We ran PBEsol+D3(BJ) on AgCuSn intermetallic in I4/mmm and found that its volume is 17.0 Å³/atom. We ran PBEsol on RuCuNb2 in P4/mmm and found that its volume is 15.1 Å³/atom. As measured, PbTe (Fm-3m) has a volume of 33.61 Å³/atom (298 K, diffraction). When B2 lead telluride is calculated with GFN1-xTB (tight binding), the volume is 25.5 Å³/atom. Experiment gives Cu (Fm-3m) a volume of 11.81 Å³/atom (diffraction). We ran LDA on hcp copper and found that its volume is 10.9 Å³/atom. We ran PBEsol on AuAgSn2 intermetallic in P3m1 and found that its volume is 22.4 Å³/atom. We ran PET-OMat-S (machine-learned potential) on Mn2 S1 Te1 in P-6m2 and found that its volume is 18.8 Å³/atom. Experimentally, As1 Cu3 S4 (Pmn21) has a volume of 18.27 Å³/atom (diffraction). When As1 Cu3 S4 in Pmn21 is calculated with PBEsol+D3(BJ), the volume is 17.4 Å³/atom. Experiment gives unstrained RbScO2 (P63/mmc) a volume of 14.63 Å³/atom (diffraction). We ran PBE on RbScO2 (rubidium scandium oxide) in P63/mmc (-4.5% (0001) biaxial strain) and found that its volume is 13.9 Å³/atom. When AlIn3O6 (aluminum indium oxide) in R3 is calculated with SevenNet-l3i5 (machine-learned potential), the volume is 12.0 Å³/atom. In the lab, MnTe (P63/mmc) shows a volume of 25.25 Å³/atom (diffraction). We ran SevenNet-l3i5 (machine-learned potential) on manganese telluride in Fm-3m (remark: not the ground state) and found that its volume is 23.8 Å³/atom. We ran MACE-MPA-0 (machine-learned potential) on AlSc2Ga3N6 in P3m1 (+2% uniaxial strain along [0001]) and found that its volume is 10.2 Å³/atom. When La2 N1 P1 in P4/mmm is calculated with MACE-MPA-0 (machine-learned potential), the volume is 23.2 Å³/atom. As measured, InAs (F-43m) at ambient pressure has a volume of 27.79 Å³/atom (diffraction). We ran MACE-MPA-0 (machine-learned potential) on indium arsenide (at 4 GPa) and found that its volume is 27.8 Å³/atom. In experiments on unstrained MgTiO3 (R-3), the volume is 10.25 Å³/atom (diffraction). When MgTiO3 in C2/m (+2% biaxial strain in the (001) plane) is calculated with r2SCAN, the volume is 10.7 Å³/atom. We ran PBE on ScGaN2 in P3m1 and found that its volume is 13.3 Å³/atom. We ran PBEsol on YSc2AlN4 (yttrium scandium aluminum nitride) in C2 (-0.75% (100) biaxial strain) and found that its volume is 11.2 Å³/atom. In the lab, MgTe2 (Pa-3) shows a volume of 28.89 Å³/atom (diffraction). We ran PET-OMat-S+D3(BJ) (machine-learned potential) on pyrite-type magnesium ditelluride and found that its volume is 28.4 Å³/atom. When TaHfC2 in R-3m is calculated with PET-MAD-S 1.6 (machine-learned potential), the volume is 11.7 Å³/atom. We ran rVV10 on Hf1 S2 Se2 Sn1 in P3m1 (-0.75% uniaxial deformation along [11-20]) and found that its volume is 25.0 Å³/atom. Experiment gives TiO2 (I41/amd) a volume of 12.01 Å³/atom (diffraction). When anatase TiO2 in I41/amd is calculated with PET-OMAD-S (machine-learned potential), the volume is 11.3 Å³/atom. When CuAlCr4S8 (copper aluminum chromium sulfide) in F-43m (at 8 GPa) is calculated with PET-OMat-S (machine-learned potential), the volume is 16.3 Å³/atom. We ran PET-MAD-S 1.6 (machine-learned potential) on antiperovskite Sc3AlC in Pm-3m and found that its volume is 18.2 Å³/atom. When Ge1 O8 Si1 Zr2 in P-4m2 is calculated with PET-OMat-S (machine-learned potential), the volume is 24.9 Å³/atom. Experiment gives unstrained MoP (P-6m2) a volume of 14.35 Å³/atom (diffraction). We ran optB88-vdW on WC-type molybdenum phosphide (-0.8% uniaxial deformation along [0001]) and found that its volume is 14.8 Å³/atom. When La2 P2 Te1 Zn1 in P-6m2 (-0.75% (0001) biaxial strain) is calculated with PBE, the volume is 33.4 Å³/atom. In the lab, unstrained FeSe2 (Pnnm) shows a volume of 16.51 Å³/atom (148 K, diffraction). When orthorhombic iron diselenide (+1% (010) biaxial strain) is calculated with LDA+U, the volume is 16.1 Å³/atom. Measurements on unstrained Ta2O5 (Pmmm) find a volume of 12.73 Å³/atom (diffraction). When Ta2O5 in Cm (-0.8% uniaxial strain along [001]) is calculated with SevenNet-0 (machine-learned potential), the volume is 13.2 Å³/atom. We ran PET-OMat-S (machine-learned potential) on Ni6GaAl intermetallic in P4/mmm (-1% (001) biaxial strain) and found that its volume is 11.2 Å³/atom. Experiment gives Ag3 As1 Se3 (R3c) a volume of 23.06 Å³/atom (diffraction). We ran PBE on Ag3 As1 Se3 in R3c and found that its volume is 25.0 Å³/atom. We ran PET-MAD-S 1.6 (machine-learned potential) on TiTaNbN3 (titanium tantalum niobium nitride) in C2/m and found that its volume is 10.3 Å³/atom. When LaTiAl4 in P6/mmm (+3% uniaxial strain along [11-20]) is calculated with PET-MAD-S 1.6 (machine-learned potential), the volume is 20.6 Å³/atom. We ran PBE on CoPd intermetallic in P4/mmm and found that its volume is 13.3 Å³/atom.